First-principles data

r2SCAN+D4 gives UO2 (Fm-3m) an E_form of -3.70 eV/atom. When it is measured, the formation enthalpy is -270 kcal/mol (298 K).

vdW-DF-cx gives Na2Ga2GeS6 (Fdd2) an atomic volume of 23.4 Å3/atom. Experimentally, it has a volume of 23.31 Å³/atom (293 K, diffraction).

r2SCAN-L gives orthorhombic tungsten ditelluride an atomic volume of 28.0 Å3/atom.

PBE0 gives pyrite-type NiSe2 (Pa-3) a Debye temperature T_D of 361 K. Measurements on NiSe2 (Pa-3) find a Debye temperature of 297 K (calorimetric).

HSE06+D3 gives zincochromite (zinc chromite) (remark: without LO-TO splitting) a highest Γ-point phonon frequency of 717 1/cm. As measured, it has a highest zone-centre phonon of 688 cm⁻¹ (cubic spinel, single crystal, 300 K, Raman scattering).

PBE gives cubic double perovskite barium zinc tungstate a cell length a of 8.198 angstrom. Experiment gives it a = 8.122 Å (experimental value quoted from Iwakura et al.).

LAK predicts that Pb7O4(BO3)Br3 (C2/c) has a cell length a of 16.868 angstrom, a unit cell dimension b of 9.067 angstrom, a lattice constant c of 21.951 angstrom and an angle between the a and c axes of 98.26 °.

B3LYP gives zinc-blende GaP (F-43m) a static dielectric constant ε_0 of 11.5. In experiments on it, the static permittivity is 11 (zincblende, 300 K).

r2SCAN+rVV10 predicts that KY(TeO3)2 (Pnma) has a computed smallest valence-to-conduction band separation at the same k-point of 3.26 eV.

r2SCANh predicts that perovskite terbium manganite (remark: without LO-TO splitting) has a highest Γ-point phonon frequency of 667 1/cm. In experiments on it, the highest zone-centre phonon is 644.4 cm⁻¹ (orthorhombic perovskite, single crystal, 300 K, far-infrared reflectivity).

revPBE+D3 gives KEuPSe4 (P21/m) an atomic volume of 27.4 Å3/atom. Experimentally, it has a volume of 29.30 Å³/atom (173 K, diffraction).

r2SCAN gives sodium trititanate (P21/m) (remark: the highest of several in any direction) a longitudinal-optical (LO) phonon frequency at the Brillouin zone center of 953 1/cm.

PBEsol gives triclinic zinc molybdate a computed band gap of 3.47 eV. When it is measured, the optical gap is 3.96 eV (roughly, as the cut-off of a 2 mm thickness, at an unstated temperature, by optical transmission, on a single crystal).

optB86b-vdW predicts that tantalum trichloride (C2/m) has an E_form of -1.39 eV/atom. As measured, TaCl3 (phase not stated) has a formation enthalpy of -540 kJ/mol, or -1.4 eV/atom (nonstoichiometric phase).

HSE06+D3 predicts that stannite Cu2ZnGeSe4 (I-42m) has a computed smallest valence-to-conduction band separation at the same k-point of 1.02 eV. Measurements on Cu2ZnGeSe4 (I-4) find a band gap of 1.38 eV (powder, diffuse reflectance).

HSE06 predicts that cubic CsPbCl3 (Pm-3m) has a bulk modulus B of 23 GPa. Measurements on it find a bulk modulus of 20.5 GPa (cubic perovskite, 323 K, adiabatic, from single-crystal constants, pulse ultrasonic elastic constants).

LAK predicts that L12 PdCu3 has an atomic volume of 13.4 Å3/atom. When it is measured, the volume is 12.56 Å³/atom (diffraction).

r2SCAN-L gives pyrite-type RuS2 (Pa-3) an E_form of -0.65 eV/atom. In experiments on RuS2 (Pa-3), the formation enthalpy is -47.7 kcal/mol (laurite).

r2SCAN gives titanium(IV) chloride (P21/c) a cohesive energy E_coh of 3.81 eV/atom.

HSEsol gives chalcopyrite magnesium silicon phosphide a cell length a of 5.700 angstrom and a lattice constant c of 10.094 angstrom. In the lab, it shows a = 5.721 Å.

HSEsol gives calcium gallate (Pna21) a computed smallest valence-to-conduction band separation at the same k-point of 4.90 eV.

r2SCAN+D3 gives calcite-type FeBO3 (R-3c) (remark: D3 may have made this false; in its own antiferromagnetic order) a total magnetic moment per atom of 0.00 μB/atom.

SCAN gives indium niobate (P2/c) an aggregate shear modulus of 70.0 GPa, an E (polycrystalline average) of 186 GPa, an isotropic Poisson's ratio of 0.327, a C11 of 275 GPa, a C12 of 152 GPa and a C13 of 151 GPa.

PBE+D3 gives LaNiC2 (Amm2) an E_form of -0.27 eV/atom.

PBE predicts that monoclinic copper germanium sulfide has a cell length a of 6.494 angstrom, a unit cell dimension b of 11.321 angstrom, a lattice constant c of 6.537 angstrom and an angle between the a and c axes of 109.12 °. Experimentally, Cu2GeS3 (Cc) has a = 5.3 Å (on the paper's own axes).

BEEF-vdW gives chalcopyrite silver aluminium sulfide a cell length a of 5.819 angstrom and a lattice constant c of 10.435 angstrom. When AgAlS2 (I-42d) is measured, a = 5.707, c = 10.28 Å (chalcopyrite, 298 K).

r2SCAN gives bowieite (rhodium(III) sulfide) a computed smallest valence-to-conduction band separation at the same k-point of 0.44 eV. Experiment gives Rh2S3 (Pbcn) a band gap of 0.8 eV (orthorhombic, thermal gap).

AM05 predicts that beta-nickel(II) sulfide has a cell length a of 9.409 angstrom and a lattice constant c of 3.092 angstrom. Measurements on it find a = 9.616, c = 3.152 Å (millerite).

PBE+D3 gives ZnWO4 (P2/c) a static dielectric constant ε_0 of 19.2. In experiments on it, the static permittivity is 15 (microwave permittivity).

rVV10 predicts that spinel ZnCr2Se4 has an atomic volume of 21.6 Å3/atom.

revPBE+D3 gives Ba5Nb4O15 (P-3m1) an E_form of -2.89 eV/atom.

vdW-DF2 predicts that NaYTe4O10 (P42/nbc) has a computed smallest valence-to-conduction band separation at the same k-point of 3.01 eV.